First-principles data

Formula; Symmetry; Case; Method; Remark; E_vac − E_VBM [eV]; experimental value
wurtzite HgS; P63mc; (11-20) surface, 6.2 Å film; DFT (PBE); doubtful: the cells may differ in a second way, such as a distortion that only some of them made, so their differences needn't come from the stated change; 5.70; HgS (phase not stated): ionisation energy 5.9 eV (photoelectric threshold)
Ge₃SSeTe; Cm, No. 8; (010) face, film 6.0 angstroms in thickness; HSE06@PBE; -; 5.32; -
ordered PbS₀.₈Se₀.₂; I4/mmm, No. 139; (110) face, film 5.9 angstroms in thickness; DFT (LDA); -; 4.48; -
HfSiC2; P3m1; (11-20) surface, 6.6 Å film; DFT (PBEsol); -; 3.88; -
Si₄C₃Ge; Cm, No. 8; (010) face, film 6.4 angstroms in thickness; revPBE; -; 4.73; -
rock-salt magnesium oxide; -; (110) face, film 10.4 angstroms in thickness; DFT (PBEsol); -; 4.67; MgO (Fm-3m): ionisation energy 6.7 eV (MIES)
K₂Au₂GeSe₄; -; (010)-cut slab, approximately 10 Å thick, indexed in the unit cell of the ordered structure; DFT (r2SCAN); -; 5.33; -
In₃GaSe₃S; Cm, No. 8; 2D sheet, 1L; r²SCAN+D4; doubtful; 6.24; -
beta-germanium nitride; -; (0001) face, film 4.7 angstroms in thickness; HSE06@PBE; -; 6.94; -
GaAl4P3As2; Imm2; (100) surface, 7.9 Å film; DFT (PBE); -; 5.52; -
ZnSiPAs; R3m, No. 160; (112̄0) face, film 7.8 angstroms in thickness; DFT (PBEsol); -; 4.99; -
ordered Hf₀.₅Zr₀.₅O₂; P2₁/m, No. 11; (001) face, film 14.3 angstroms in thickness; revPBE; doubtful: the cells may differ in a second way, such as a distortion that only some of them made, so their differences needn't come from the stated change; 5.69; -
ordered Cd₀.₅Mg₀.₅O; R3̄m, No. 166; (101̄0) face, film 4.5 angstroms in thickness; DFT (r2SCAN); -; 4.52; -
GaSe; P-6m2; sheet, 1 layer; DFT (LDA); -; 6.06; GaSe (P-6m2): ionisation energy 5.4 eV (ultraviolet photoemission in ultrahigh vacuum)
SnBiSbTe₄; R3̄m, No. 166; 2D sheet, 2L; DFT (LDA); -; 5.06; -
InGaSbAs; P3m1, No. 156; (112̄0) face, film 4.4 angstroms in thickness; DFT (PBE); -; 5.21; -